Crystal	Symmetry	Case	observed	Theory	Remark	Result
Li$_9$Si$_4$	P6$_3$/mmc, #194	-	-	r2SCAN meta-GGA	-	density of states within about 0.4 eV of the Fermi level 0.194 states/eV per atom
InCsTe$_3$	P2$_1$/c, #14	(010) facet, 19.9 Å thick	-	PET-OMat-S (machine-learned potential)	-	surface energy 0.1 J/m²
Ge$_2$Sb$_2$Se$_3$S$_2$	Cm, #8	-	-	MACE-MPA-0 (machine-learned potential)	doubtful: the cell and its end members may not have kept one structure	energy of mixing from Ge2Sb2Se5 and Ge2Sb2S5 in the Cm structure 7.487 meV/atom
CuAl	P4/mmm	(110) surface, 10.3 Å film	-	PET-OMat-S (machine-learned potential)	-	surface energy 1.2 J/m²
Ni$_2$Fe$_3$	-	film with its surfaces parallel to the (001) planes, t$_{film}$ ≈ 13 Å, surface ∥ parent {100}_tet, Co replacing the outermost Ni	-	DFT-LDA	-	net moment 1.8 μB per atom
Bi$_2$Na$_2$Se$_3$S	Imm2, #44	-	-	DFT-LDA	doubtful: the k-points may have missed a band edge, or a crossing of bands	calculated band gap 0.5 eV
gamma-GaSe	-	ultrathin sheet, 2 ML	-	PBE+D3(BJ)	-	cleavage energy 0.3 J/m²
CsCl-type FeAl	-	-	volume = 12.32 Å³/atom (diffraction)	PET-OMat-S (machine-learned potential)	-	volume 12 Å³ per atom
ReMoS2Se2	C2/m	sheet, 1 layer	-	WC	doubtful	work function 4.1 eV
1T-TiSe$_2$	P$\bar{3}$m1, #164	ultrathin sheet, 2 ML	-	DFT-LDA	-	density of states within about 0.2 eV of the Fermi level 0.316 states/eV per atom
Ge$_2$Si$_7$C$_3$	Cm, #8	$\mathrm{v_{C}}$[0] (site 2 of 3), relative to the pure elements, supercell of 36 atoms	-	MACE-MPA-0 (machine-learned potential)	-	defect formation energy 0.4 eV
Ti$_2$NCl	P$\bar{6}$m2, #187	-	-	PET-OMAD-S (machine-learned potential)	-	elastic constant C44 118.4 GPa; Poisson's ratio (Hill average) 0.194; longitudinal speed of sound in a polycrystal 7.523 km/s; transverse speed of sound in a polycrystal 4.637 km/s; elastic Debye temperature 666.9 K
D022 Ni$_3$Nb	-	(100) facet, 5.4 Å thick	-	vdW-DF-C09	-	work function 4.3 eV
NiS	Fm$\bar{3}$m, #225	(001) facet, 4.7 Å thick	-	DFT (PBEsol)	-	surface energy 0.4 J/m²
In3GaSe4	Cm	sheet, 2 layers	-	PBE+D3(BJ)	-	cleavage energy 0.3 J/m²
PbSn$_3$O$_4$	-	ultrathin sheet	-	HSE06 hybrid DFT	doubtful	electron affinity 2.4 eV
Pb$_2$SeS	P4/mmm, #123	-	PbS0.5Se0.5 (alloy, Fm-3m): band gap = 0.33 eV (300 K)	DFT (PBE)	-	calculated band gap 0.5 eV
CuPt-ordered In$_2$PAs	R3m, #160	-	-	rSCAN	doubtful: it includes the strain energy of another functional's geometry	energy of formation -0.4 eV per atom
GaIn$_2$P$_3$	P3m1, #156	$\mathrm{Si_{P}}$ (site 5 of 6), 4.17% Si-doped	-	vdW-DF2	doubtful	net spin moment of the cell 0.328 μB; largest spin moment on one atom 0.066 μB
Cu$_8$SbAs$_3$	Amm2, #38	-	-	DFT (PBE)	-	density of states within about 0.4 eV of the Fermi level 0.320 states/eV per atom
AlInPSb	R3m, #160	(11$\bar{2}$0) facet, 6.5 Å thick	-	r2SCAN meta-GGA	-	ionization potential 5.3 eV
CuCoSbAs	P3m1, #156	(11$\bar{2}$0) facet, 3.8 Å thick	-	DFT (PBEsol)	-	density of states within about 0.2 eV of the Fermi level 0.646 states/eV per atom
Nb$_2$YLaO$_8$	P2, #3	-	-	SCAN	doubtful: it includes the strain energy of another functional's geometry	energy of formation -3.4 eV per atom
rock-salt ZrN	Fm-3m	(001) surface, 6.9 Å film	-	DFT (PBE)	-	mean distance to the nearest neighbour 2.234 Å; distance between the film's outermost nuclei 4.746 Å; shortest distance between two atoms 2.162 Å